Computed values

rutile (TiO2), (110)-oriented surface, 13.0 Å film by PBEsol → VBM depth below vacuum 7.4 eV [experimental value: ionisation energy 8.2 eV ((110) face)]
ordered Sc0.5In0.5N (P4/mmm, No. 123), Se_N center (next to 2 In and 4 Sc), 1 in 16 by MACE-MPA-0 (machine-learned potential) → ΔE_sub 2.0 eV
Hf3ZrO8 (P-4m2), neutral Zr-on-Hf antisite (site 2 of 2), 48-atom cell, from the pure elements by r2SCAN (remark: doubtful) → formation enthalpy 0.1 eV
beta-PbLi (110) surface, 12.6 Å film by PBE → calculated electronic band gap 0.0 eV
GeSiO4 (Cmmm), neutral Ge-on-Si antisite, 24-atom cell, from the pure elements by SevenNet-0 (machine-learned potential) → formation enthalpy 3.1 eV
AuRbO (110) surface (I4/mmm, No. 139), 14.0 Å film by PBEsol → mean nearest-neighbor separation 2.278 Å, height difference between the highest and lowest nuclei in the film 11.36 Å, minimum interatomic distance 2.022 Å
YNaS2 (R-3m, No. 166) by r2SCAN → hole effective mass (harmonic mean over directions) 0.598 mₑ
rock salt CaO (001) surface, 14.5 Å film by MACE-MPA-0 (machine-learned potential) → surface energy γ 0.7 J m⁻² [experimental value: CaO (Fm-3m): mean surface energy 1.31 J/m² (298 K, surface enthalpy)]
ordered Mo0.25W0.75O3 (Im-3m, No. 229) by PBE (remark: doubtful) → average electron effective mass 0.23 mₑ
AlNiRuTi (110) surface (P4mm, No. 99), 4.3 Å film by PBE (remark: doubtful: it includes the strain energy of another functional's geometry) → surface energy γ 1.9 J m⁻²
CsCl-type CsBr (Pm-3m), Se substituting for Br, 1 in 16 by LDA → net spin magnetic moment per cell 1 μ_B, largest on-site spin moment 0.838 μ_B
Ga4AlP5 (Imm2), (010) surface, 9.7 Å film by HSE06@PBE → calculated electronic band gap 1.7 eV